First-principles data

We ran PBE+D3 on rocksalt GaAs and found that its DOS at E_F is 0.586 states/eV per atom, its mean carrier speed at the Fermi energy is 9.121 10⁵ m/s and its energy relative to zinc blende is 308.7 meV/atom.
We ran PET-OMat-S (machine-learned potential) on MgVHg6 intermetallic (space group P-6m2) (remark: doubtful: it relaxed to a cell whose proportions differ from the given one's by over 8%) and found that its elastic stiffness constant C44 is 11.43 GPa, its ν_H is 0.413, its v_L (polycrystal) is 2.093 km s⁻¹, its v_t (polycrystal) is 0.807 km s⁻¹ and its Debye temperature Θ_D from the average sound velocity is 97.08 K.
We ran DFT-LDA on TiS2 (titanium sulfide) (space group P-3m1) (-1.2% biaxial strain in the (0001) plane) and found that its minimum optical phonon frequency ω_min at the Γ point (imaginary modes negative) is 203.4 1/cm.
We ran GGA-PBEsol on ZnGa2Se2Te2 (space group C2) and found that its hole conductivity effective mass (directional harmonic mean) is 0.194 m0.
When AuCu2AsS4 (space group P-42m) is calculated with MS2, the average DOS within approximately ±0.2 eV of the Fermi level is 0.328 states/eV per atom.
We ran GGA-PBEsol on ordered Sn0.25Si0.75O2 (space group P2/m) (-0.75% uniaxial strain along [001]) and found that its hole conductivity effective mass (directional harmonic mean) is 1.298 m0, its strain energy is 0.437 meV/atom and its σ (uniaxial, tension positive) is -1.894 GPa.
We ran GGA-PBEsol on InGa5P3As3 (space group Pm) (+1% uniaxial strain along [001]) and found that its strain energy is 0.775 meV/atom and its σ (uniaxial, tension positive) is 1.156 GPa.
In experiments on unstrained GeO2 (P42/mnm), the volume is 9.26 Å³/atom (diffraction). We ran GGA-PBE on rutile GeO2 (space group P42/mnm) (-1% uniaxial strain along [001]) and found that its V/N is 10 Å^3/atom.
When LiTaO3 (space group Cmcm) (-1% biaxial strain in the (100) plane) is calculated with PET-OMAD-S (machine-learned potential), the minimum optical phonon frequency ω_min at the Γ point (imaginary modes negative) is 89.74 1/cm.
When Mo2CoNiP2 (space group P-62m) (+4.5% shear strain between [0001] and [1-100]) is calculated with SevenNet-0 (machine-learned potential), the strain energy is 2.139 meV/atom and the τ_shear is 1.692 GPa.
We ran r²SCAN+rVV10 on HfGeN2 (space group P4/mmm) and found that its computed energy gap is 0.0 eV.
As measured, CoFe (Pm-3m) has an ordered moment of 3 μB (B2, for Fe, ordered alloy, approximate value, polarised neutron diffraction). When B2 CoFe (space group Pm-3m) is calculated with WC, the average DOS within approximately ±0.2 eV of the Fermi level is 0.679 states/eV per atom, the mean carrier speed at the Fermi energy is 4.013 10⁵ m/s, the degree of spin polarisation around E_F is -54.49 % and the highest spin moment of any atom is 2.765 Bohr magnetons.
We ran r²SCAN on TaMoS4 (tantalum molybdenum sulfide) (space group P-6m2) and found that its average DOS within approximately ±0.2 eV of the Fermi level is 0.376 states/eV per atom.
We ran rev-vdW-DF2 on ScInN2 (space group R-3m) and found that its electron effective mass is 0.71 m0.
Experiment gives NbO2 (I41/a) a band gap of 0.88 eV. We ran revTPSS on rutile NbO2 (space group P42/mnm) and found that its computed energy gap is 0.0 eV.
When ordered AlAs0.25P0.75 (space group P-43m) is calculated with PET-MAD-S 1.6 (machine-learned potential), the arithmetic mean of the Voigt and Reuss shear moduli is 45.08 GPa, the modulus of elasticity (Hill average) is 113.0 GPa, the elastic stiffness constant C11 is 116.4 GPa, the elastic stiffness constant C12 is 56.05 GPa, the elastic stiffness constant C44 is 59.03 GPa and the ν_H is 0.253.
We ran PET-OMat-S (machine-learned potential) on In2Ga3AlN6 (indium gallium aluminum nitride) (space group Pm) and found that its Debye temperature Θ_D from the average sound velocity is 534.0 K.
We ran MACE-MPA-0 (machine-learned potential) on Sn2GeSi (space group P-4m2) (-1% biaxial strain in the (001) plane) (remark: without LO-TO splitting) and found that its highest phonon wavenumber at q = 0 (without LO–TO splitting) is 299 1/cm.
We ran r²SCAN on Ag3In3Bi2 intermetallic (space group Pm) (-2% biaxial strain in the (001) plane) and found that its V/N is 25 Å^3/atom.
We ran SevenNet-0 (machine-learned potential) on Zr3CN2 (space group P-3m1) and found that its arithmetic mean of the Voigt and Reuss shear moduli is 114.4 GPa, its modulus of elasticity (Hill average) is 295.5 GPa, its elastic stiffness constant C11 is 381.8 GPa, its elastic stiffness constant C12 is 154.4 GPa, its elastic stiffness constant C13 is 170.5 GPa and its elastic stiffness constant C33 is 378.2 GPa.
We ran GGA-PBEsol on a 2D slab of SbI3 (-0.8% biaxial strain in its plane) and found that its minimum optical phonon frequency ω_min at the Γ point (imaginary modes negative) is 28.73 1/cm.
We ran SevenNet-0 (machine-learned potential) on RuCo2NiSi8 (space group R3m) (-4.5% uniaxial strain along [11-20]) and found that its V/N is 14 Å^3/atom.
We ran GGA-PBE on a sheet of ScSbSe3 and found that its hole conductivity effective mass (directional harmonic mean) is 0.385 m0.
When YAl3O6 (yttrium aluminum oxide) (space group R3) is calculated with r²SCAN, the computed E_g^dir is 5.894 eV.